Crystal; Space group; Case; Theory; Remark; Volume [Å³ per atom]; measured
PbGe10C3; Imm2; -; r2SCAN meta-GGA; -; 19.7; -
Zr3Pd4Si4; Immm; -; r2SCAN meta-GGA; -; 16.1; -
TeSe3O; P1; -; DFT (PBEsol); -; 23.9; -
C20H10N2; P-1; -; rVV10; -; 9.9; volume 10.24 Å³/atom (100 K, diffraction)
CdMoF6; R-3; (0001) plane strained biaxially by +1.6%; r2SCAN meta-GGA; -; 15.1; -
ordered InAs0.375Sb0.625; C222; -1.6% uniaxial deformation along [100]; PET-OMat-S (machine-learned potential); -; 26.0; -
Fe5Tl; P4/mmm; -; optPBE-vdW; -; 13.8; -
Ca3Fe2O5F2; I4/mmm; -; DFT (PBEsol); doubtful; 11.7; -
GeH3BCl5NSi; P21/m; -; r2SCAN+rVV10; -; 19.5; -
Mg2Y3Al; P-3m1; -; r2SCAN meta-GGA; -; 26.0; -
InGa2AlSb4; Aem2; -; DFT (PBEsol); -; 30.2; -
BaHfPd2Sb2; P-3m1; -; DFT (PBEsol); -; 23.9; -
Lu4Sn3GeO14; R-3m; -; r2SCAN meta-GGA; -; 12.1; -
CsTcF6; R-3m; (0001) plane strained biaxially by -1.5%; r2SCAN meta-GGA; -; 17.7; -
Mg3Pt2Sn2; R-3m; -; r2SCAN meta-GGA; -; 19.3; -
ordered Ge0.75Sn0.25C; Pm; -; r2SCAN meta-GGA; -; 14.2; -